Compound	Symmetry	System	Method	Remark	Result
monoclinic In7SnV8O28	C2	-	r²SCAN+U	-	bulk modulus B0 126 GPa
NdMgHg	P-62m	(11-21) surface	DFT (r2SCAN)	-	E_surf 0.96 J/m2
Y2OBr2	C2/m	-	r²SCAN+rVV10	the magnetic order is undecided	net magnetization 0.20 μ_B/atom
tetragonal BaZrN2	P4/nmm	-	the RPA on formation and cohesion (on r²SCAN's orbitals)	-	cohesive energy E_coh from ACFDT-RPA 5.73 eV atom⁻¹
monoclinic Bi5Pt2O12	C2/m	-	DFT (r2SCAN)	-	shear modulus G 42 GPa; Young modulus 113 GPa
As2Se5	Fdd2	-	r²SCAN+rVV10	-	average volume per atom 30.6 Å³ per atom
monoclinic lutetium digermanate	C2/m	-	DFT (r2SCAN)	-	shear modulus G 56 GPa; Young modulus 148 GPa
orthorhombic Be36(CAsN)(CN2)35	Fmm2	-	DFT (r2SCAN)	-	net magnetization 0.00 μ_B/atom
InSiTe3	P-31m	-	evGW0	-	calculated band gap 1.12 eV
BaAl2Se4	Cccm	-	an estimate of Ce³⁺'s light (PBEsol ΔSCF and a learned potential's force constants, scaled to measurement)	-	estimated photon energy of 5d → 4f emission from trivalent cerium 3.16 eV
monoclinic Nd3CuGe3	C2/m	(20-1) surface plane	DFT (r2SCAN)	on (20−1), next to Nd	dissociative chemisorption energy of CH4 with fragments on neighbouring sites at the r²SCAN level -0.20 eV
rhombohedral Ti15MoS32	R-3m	-	r²SCANh	-	enthalpy of formation -1.46 eV atom⁻¹
rhombohedral Na9ScMo6O24	R-3	-	DFT (r2SCAN)	-	deintercalation potential of the least strongly bound Na atom 5.07 V; partial atomic volume of the most easily extracted sodium atom -6.9 Å^3; E_bind (least tightly bound Na atom) 5.07 eV; change in total magnetization of the cell upon extraction of one sodium atom 1 Bohr magnetons
rhombohedral Mo3S4	R-3	-	r²SCAN+rVV10	-	bulk modulus B0 77 GPa
orthorhombic La3GaO6	Cmc2_1	(110) surface plane	the study of adsorption in HSE06+D4 (starting from r²SCAN's structures)	-	F* adsorption energy ΔE_ads (hybrid DFT, HSE06+D4) 0.551 eV
tetragonal MgCdGe2As4	I-4	Co at an interstitial site	r²SCAN+rVV10, against HSE06's band edges	-	donor ionization energy 0.36 eV; deepest defect energy level (above the VBM or below the CBM, whichever is closer) 0.36 eV